DFT results

GAM run on ordered Sn₀.₉Si₀.₁ in I4̄, No. 82 finished: average volume per atom = 37 Å³ per atom
HSE run on Hf3NbCN3 in Amm2 finished: calculated VBM–CBM gap = 0.0 eV
r²SCAN run on ordered Sc₀.₇₅In₀.₂₅N in Pm3̄m, No. 221 finished: calculated smallest direct gap = 1.119 eV
r2SCAN+D3(BJ) run on AlLuBr₂Cl₄ in P1, No. 1 finished: formation energy from the elements = -2.1 eV/atom
r2SCAN+rVV10 run on Nb₃WSe₄Te₄ in P3m1, No. 156 finished: DOS within ~0.4 eV of EF = 0.623 states/eV per atom
DFT-LDA run on Pb₂Ge₃C in Cm, No. 8 finished: calculated VBM–CBM gap = 0.0 eV
AM05 run on Ru₃Ta₂Hf in P4/mmm, No. 123, keeping the HfZr₂Ru₃ lattice finished: DOS within ~0.2 eV of EF = 1.284 states/eV per atom
PET-OMat-S (machine-learned potential) run on AuAgTa₁₀ in C2/m, No. 12 finished: isotropic shear modulus μ (Hill approximation) = 56.44 GPa, E_Hill = 153.9 GPa, max. Γ phonon freq. (computed cell) = 176.9 cm-1, energy of mixing ΔE_mix (reference states: Ta₅Au and Ta₅Ag, both in space group Cmmm) = -0.629 meV atom⁻¹, Poisson's ratio from the Hill-averaged bulk and shear moduli = 0.363, longitudinal sound speed in the polycrystalline material = 4.030 km/s
AFQMC run on NaHO in Cmc2₁, No. 36 finished: E_coh = 3.559 eV/atom [lab value: NaHO (Cmcm): cohesive energy 999.75 kJ/mol (enthalpy of atomisation at 298.15 K)]
GAM run on Pt2Te2ClF3 in P1 (remark: doubtful) finished: me* = 0.63 m_e
PET-MAD-S 1.6 (machine-learned potential) run on Pt₆Mg₂B in Fm3̄m, No. 225 finished: B0 = 173 GPa
r2SCAN+rVV10 run on ZnPbBaO₂Br₂ in Cm, No. 8 finished: calculated smallest direct gap = 3.259 eV
DD-r2SCANH+SOC run on K2YO6Br in Fm-3m, on the lattice of K2YO6I finished: calculated VBM–CBM gap = 3.3 eV
PET-OMat-S (machine-learned potential) run on In₃Hg₃As₂PSe₃ in Cm, No. 8 finished: B0 = 45 GPa
r²SCAN run on AlAgLaSr in F4̄3m, No. 216 finished: average volume per atom = 29 Å³ per atom
HSE12s run on YAg2GaS4 in I-4 finished: calculated VBM–CBM gap = 2.9 eV
r2SCAN+SOC run on WNb₃O₈ in Pm3̄m, No. 221, +0.8% axial strain in the [111] direction finished: DOS within ~0.4 eV of EF = 1.081 states/eV per atom, elastic strain energy = 0.238 meV atom⁻¹, σ (uniaxial, tension positive) = 1.091 GPa
r²SCAN run on ordered Ba₂SnSe₀.₅S₃.₅ in P1, No. 1 (remark: doubtful) finished: hole conductivity effective mass (directional harmonic mean) = 0.669 m_e
WC run on AuCsICl in Cm, No. 8 finished: me* = 0.66 m_e
DFT-LDA run on BiSrLi in P4/nmm, No. 129 finished: average volume per atom = 27 Å³ per atom
GGA-PBEsol run on LaScS2 in R3m, on the lattice of LaYS2 finished: ρλ along the c-axis = 54.46 10⁻¹⁶ Ω m²
GGA-PBEsol run on Hf₃Si₂ in P4/mbm, No. 127, biaxially strained by +0.5% in the (001) plane finished: DOS within ~0.2 eV of EF = 0.701 states/eV per atom, elastic strain energy = 0.646 meV atom⁻¹, average in-plane stress (tensile positive) = 1.174 GPa
r²SCAN run on Zn₄CuIr₂ in Cmmm, No. 65, keeping the Ir₂AuZn₄ lattice finished: mean NN distance = 2.570 angstrom, average nearest-neighbor distance at the 12-coordinate Cu site = 2.728 angstrom
OFR2 run on Ti₂ZrLuP₂ in I4mm, No. 107, biaxially strained by +1.5% in the (001) plane finished: DOS within ~0.2 eV of EF = 0.757 states/eV per atom, elastic strain energy = 6.288 meV atom⁻¹, average in-plane stress (tensile positive) = 3.909 GPa
r²SCAN run on c-boron nitride finished: longitudinal sound speed in the polycrystalline material = 16.29 km/s, transverse acoustic velocity vT in polycrystalline form = 10.73 km/s, θD from elastic constants = 1935 K [lab value: longitudinal speed of sound 16420 m/s, or 16.42 km/s (zincblende, orientational average, from measured elastic moduli), transverse speed of sound 10780 m/s, or 10.78 km/s (zinc blende, average calculated from measured elastic moduli), Debye temperature 1860 K (calorimetric, T→0 limit from published cryogenic heat capacities)]
HSE run on SnGe₂SSeTe in Cm, No. 8 (remark: doubtful: it relaxed to a cell whose proportions differ from the given one's by over 8%) finished: me* = 0.24 m_e
r²SCAN run on AlBN₂ in P4̄m2, No. 115, pressure: 7.5 GPa (remark: without LO-TO splitting) finished: ω_max(Γ) = 1112 cm-1
r²SCAN run on Ti3InGa2 in P4/mmm finished: DOS within ~0.2 eV of EF = 0.625 states/eV per atom, direction-averaged ωp = 4.184 eV, in-plane Drude plasma frequency = 4.846 eV, Drude ħω_p (c-axis component) = 2.355 eV, ⟨ρλ⟩ (orientational average) = 12.85 10⁻¹⁶ Ω m², product of resistivity and electron mean free path in the ab plane = 9.484 10⁻¹⁶ Ω m²
GGA-PBEsol run on Al₂CuRh in P6₃mc, No. 186 finished: elastic constant C33 = 217.5 GPa, elastic constant C44 = 42.17 GPa, Poisson's ratio from the Hill-averaged bulk and shear moduli = 0.329, longitudinal sound speed in the polycrystalline material = 5.906 km/s, transverse acoustic velocity vT in polycrystalline form = 2.979 km/s, θD from elastic constants = 411.1 K
PET-OMAD-S (machine-learned potential) run on Mg2CdZnTe4 in Amm2 finished: average volume per atom = 32 Å³ per atom
GGA-PBEsol run on MgBaO₂ in P4/mmm, No. 123 finished: max. Γ phonon freq. (computed cell) = 426.6 cm-1
GGA-PBEsol run on CdZr₅ in P4/mmm, No. 123 finished: ρλ along the c-axis = 20.31 10⁻¹⁶ Ω m², Poisson's ratio from the Hill-averaged bulk and shear moduli = 0.336, longitudinal sound speed in the polycrystalline material = 4.457 km/s, transverse acoustic velocity vT in polycrystalline form = 2.217 km/s, θD from elastic constants = 265.2 K